DFT results

GGA-PBEsol gives Sr<sub>2</sub>WReO<sub>6</sub> [Fm-3m] an average volume per atom of 12 Å^3/atom.
PET-MAD-S 1.6 (machine-learned potential) gives Ca<sub>2</sub>AlBiO<sub>6</sub> [Fm-3m] (pressurized to 6 GPa) an average volume per atom of 12 Å^3/atom.
BKS (force field) gives SiO2 [P6222] (-0.75% uniaxial strain along [1-100]) an average volume per atom of 14 Å^3/atom. Experimentally, unstrained SiO2 (P6222) has a volume of 13.23 Å³/atom (diffraction).
rev-vdW-DF2 gives WSTe [P-6m2] an average volume per atom of 22 Å^3/atom.